Compound; Space group; Case; Functional; Calculated band gap [eV]; experiment
wurtzite AlN; -; +3.38% [11-20]/[1-100] shear strain; HSE06; 5.61; unstrained AlN (wurtzite, P63mc): band gap = 6.23 eV (direct)
HgInGa4Se8; P-42m; +1% biaxial strain in the (001) plane; OFR2; 0.00; -
Ti4Mo3; Cm, No. 8; under biaxial strain of +2% in the (010) plane, other dimensions fixed; PBEsol; 0.00; -
SnGe2C3Si2; P1, No. 1; under biaxial strain of +2.4% in the (001) plane, other dimensions fixed; r2SCAN0; 1.30; -
Al3Ga3S6TeSe2; Cm, No. 8; -; HSE06; 1.60; -
MgSc2S4; R-3m; on the lattice of MgAl2S4; HSE06+D3; 2.31; unstrained MgSc2S4 (Fd-3m): band gap = 3.0 eV (powder, 300 K, optical)
Hf2Te; C2/m, No. 12; biaxially strained by +3% in the (001) plane; HSEsol; 0.00; -
Fe2MnPt; Fm-3m, No. 225; -; LDA; 0.00; -
RuCo8; I4/mmm; -; r2SCAN; 0.00; -
Ir4Rh4Zn4Al3Ge; P-42m, No. 111; -; HSE06; 0.00; -
TiGa7; Fm-3m, No. 225; at the lattice parameters of TiAl7; r2SCAN; 0.00; -
Mo3WO12; Cm; -; HSEsol; 2.92; -
VWS3Se; P3m1, No. 156; pressurized to 4 GPa; LDA; 0.00; -
TiPtS2Se2; P-3m1, No. 164; -; B3PW91; 0.76; -
CaSiOSe2; P212121, No. 19; -; r2SCANh; 4.42; -
ZrS2; Pmmn, No. 59; -; HISS; 1.30; ZrS2 (C6, P-3m1): band gap = 1.68 eV (indirect)
LiAgAl2Sn2Se8; Imm2; -; PBE0; 1.56; -
BaHfAsPO8; Cm, No. 8; biaxially strained by +2.4% in the (100) plane; HSE06; 6.30; -
Sr2ZrTaO6; Fm-3m; -1% uniaxial strain along [110]; HSE06; 0.00; -
CaCO3; Pmmn, No. 59; at the lattice parameters of SrCO3; HSE06; 6.05; -
MgCN2; R-3m, No. 166; biaxially strained by -1.5% in the (11-20) plane; HSE06; 5.22; -
Sn2SeTe; Pmn21, No. 31; uniaxial [100] strain of +2.4%; r2SCANh; 1.05; -
N2SeS2O2; C2/c, No. 15; -; HSE06+D3(BJ); 2.36; -
YC2; C2/c, No. 15; -; HSE12s; 0.00; YC2 (I4/mmm): band gap = 0 eV (a metal, no gap)